Computed values

Task: estimate the r2SCAN meta-GGA result for c-Hf3N4 (+1.5% biaxial strain in the (110) plane).
Answer: average volume per atom 11.0 Å³ per atom
Experiment gives unstrained Hf3N4 (I-43d) a volume of 10.75 Å³/atom (diffraction).

Q: What does MS-B86bl give for Rh10SnGe5 [#6] (+3% biaxial strain in the (001) plane)?
A: The near-Fermi-level density of states (DOS, window half-width ≈ 0.4 eV) is 0.552 states/eV per atom.